Computed values

| Crystal | Space group | Case | Method | Remark | Calculated smallest direct gap [eV] | experiment |
|---|---|---|---|---|---|---|
| CaCd2Sb2 | P-3m1 | - | PBEsol0 | doubtful: the step to a band edge, which was taken from another method's bands, may not hold here | 1.236 | - |
| cubic SrTiO3 | Pm-3m | +2.4% biaxial strain in the (001) plane | WC | - | 2.045 | unstrained SrTiO3 (cubic perovskite, Pm-3m): smallest direct gap 3.77 eV (single crystal, 300 K, spectroscopic ellipsometry) |
| PbCaHf$_{2}$O$_{6}$ (lead calcium hafnium oxide) | P4/mmm | - | HSE06@PBE | - | 4.680 | - |
| OsSb2 | Pnnm | - | LDA | - | 0.772 | - |
| GeSb$_{2}$Se$_{4}$ | - | sheet | HSE06@PBE | - | 0.763 | - |
| MoSSe | - | sheet, +2.4% uniaxial strain along a shortest lattice vector | GLLB-SC | - | 2.007 | - |
| ordered ZnS$_{0.5}$Se$_{0.5}$ | P3m1 | -1% strain applied along the [0001] axis | HSE06@PBE | - | 2.557 | - |
| rock-salt CsF | Fm-3m | - | GW (G0W0 from PBE) | - | 8.456 | - |
| zinc-blende ZnTe | - | -3% strain applied along the [110] axis | LDA | - | 0.751 | unstrained ZnTe (F-43m): band gap 2.39 eV (2 K) |
| BaSrPbSnO$_{6}$ | I-4 | - | GGA-PBE | - | 0.500 | - |
| Ga3AlO6 | Cm | at 2 GPa | PBE0@PBE | - | 5.130 | Al0.5Ga1.5O3 (alloy, monoclinic beta, C2/m): band gap 5.15 eV (film, XPS energy loss onset) |
| ordered Ga$_{0.5}$Al$_{0.5}$As | P-4m2 | - | GGA-PBEsol | - | 1.063 | - |